{"compound": "TiMo3Te8", "space_group": "Pm", "method": "rSCAN", "DOS near E_F (about ±0.4 eV) [states/eV per atom]": 0.447}
{"compound": "TiO2-II", "space_group": "Pbcn", "system": "Ga substituting for Ti, 12.5% Ga", "method": "PBEsol+U", "calculated largest energy gap near the Fermi level [eV]": 2.670, "calculated HOMO-LUMO gap [eV]": 0.000, "experiment": "TiO2 (Pbcn): optical gap = 3.18 eV (nanostructure, roughly, taken as an indirect gap, at an unstated temperature, by EELS and diffuse reflectance, on a nanocrystalline powder)"}
{"compound": "ordered SnSe0.5S1.5", "system": "isolated sheet", "method": "PBE0@PBE", "ionization energy [eV]": 7.41}
{"compound": "TiSi", "space_group": "Cmmm", "method": "DFT-LDA", "DOS near E_F (about ±0.2 eV) [states/eV per atom]": 0.597, "Fermi velocity averaged over the Fermi surface [10⁵ m/s]": 4.456}
{"compound": "orthorhombic Co1 Ni3 Si4", "space_group": "Pmn21", "system": "silver-for-nickel substitution (next to 4 Ni and 6 Si), 16.7% Ag-doped", "method": "GGA-PBEsol", "a [Å]": 3.351, "b lattice parameter [Å]": 10.36, "c lattice constant [Å]": 5.653, "average of the 10 shortest interatomic distances from the doping site [Å]": 2.605, "atomic volume change ΔΩ/Ω_0 [%]": 4.620}
{"compound": "triclinic Al1 As2 Ga6 In1 P6", "space_group": "P1", "method": "PET-OMat-S (machine-learned potential)", "mixing energy relative to Ga3AlP3As and Ga3InP3As in the Cm structure [meV atom⁻¹]": 1.428}
{"compound": "(11-20)-oriented trigonal Cu1 P3 Si2 surface", "space_group": "P3m1", "system": "7.5 Å thick layer", "method": "GGA-PBE", "mean nearest-neighbour (NN) spacing [Å]": 2.235, "slab thickness between the outermost nuclei [Å]": 6.354, "closest atom–atom distance [Å]": 2.146}
{"compound": "CdCl2-type CdBr2", "method": "PET-MAD-S 1.6+D3(BJ) (machine-learned potential)", "V/N [A^3/atom]": 28.7}
{"compound": "cubic InP", "space_group": "F-43m", "method": "PBE+D3(BJ)", "V/N [A^3/atom]": 25.8, "experiment": "volume = 25.41 Å³/atom (diffraction)"}
{"compound": "BaSrZrTiO6", "space_group": "F-43m", "method": "GGA-PBE", "calculated band gap [eV]": 2.36}
{"compound": "InGa5P3Sb2As", "space_group": "Pm", "method": "MS2", "remark": "doubtful: it includes the strain energy of another functional's geometry", "mixing energy relative to InGa5P3As3 and InGa5P3Sb3 in the Pm structure [meV atom⁻¹]": 3.102}
{"compound": "rhombohedral Bi7 Pt4 Sb1", "space_group": "R3", "method": "r²SCAN", "ΔE_f [eV/atom]": -0.29}
{"compound": "Cs2Ni3P2I2", "space_group": "Fmm2", "method": "MACE-MPA-0 (machine-learned potential)", "remark": "doubtful: it relaxed to a cell whose proportions differ from the given one's by over 8%", "ΔE_f [eV/atom]": -0.51}
{"compound": "PtCuAl4", "space_group": "I422", "system": "(100) surface, 12.2 Å film", "method": "GGA-PBEsol", "mean nearest-neighbour (NN) spacing [Å]": 2.512, "slab thickness between the outermost nuclei [Å]": 10.70, "closest atom–atom distance [Å]": 2.470}
{"compound": "(11-20)-oriented trigonal As1 Eu1 P1 Zn2 surface", "space_group": "P3m1", "system": "6.1 Å thick layer", "method": "r²SCAN", "net spin moment [Bohr magnetons per atom]": 1.40}
{"compound": "trigonal Ag3 As1 Ca3 P2", "space_group": "P3", "system": "neutral calcium vacancy, simulation box of 27 atoms", "method": "GGA-PBEsol", "calculated HOMO-LUMO gap [eV]": 0.000}
{"compound": "L10 CoNi", "space_group": "P4/mmm", "method": "SevenNet-0 (machine-learned potential)", "ΔE_f [eV/atom]": 0.04}
{"compound": "monoclinic Ge1 O16 Si6 Sn1", "space_group": "C2/m", "method": "rev-vdW-DF2", "mixing energy relative to SnSi3O8 and GeSi3O8 in the C2/m structure [meV atom⁻¹]": 10.30}
{"compound": "(001)-oriented HT-clinoenstatite MgSiO3 surface", "system": "4.9 Å thick layer", "method": "GGA-PBEsol", "EA [eV]": 2.40}
{"compound": "Ti4Pt4Ge3Si", "space_group": "Amm2", "system": "neutral Ti vacancy (site 1 of 3), 24-atom cell", "method": "GGA-PBEsol", "mean outward NN displacement Δr around the defect [Å]": -0.017, "largest host-atom relaxation distance [Å]": 0.050}
{"compound": "monoclinic Nb1 O14 Ta1 Y6", "space_group": "C2/m", "method": "HSE", "remark": "doubtful: it includes the strain energy of another functional's geometry", "mixing energy relative to Y3TaO7 and Y3NbO7 in the Cmcm structure [meV atom⁻¹]": 0.006}
{"compound": "(10-11)-oriented trigonal Ag2 Au1 surface", "space_group": "P-3m1", "system": "9.6 Å thick layer", "method": "revPBE", "DOS near E_F (about ±0.2 eV) [states/eV per atom]": 0.302}
{"compound": "(001)-oriented scheelite-type CaWO4 surface", "system": "8.6 Å thick layer", "method": "GGA-PBE", "surface formation energy [J/m^2]": 0.41}
{"compound": "(110)-oriented tetragonal Cl3 K2 Na1 surface", "space_group": "I4/mmm", "system": "6.2 Å thick layer", "method": "DFT-LDA", "remark": "doubtful: it includes the strain energy of another functional's geometry", "surface formation energy [J/m^2]": 0.20}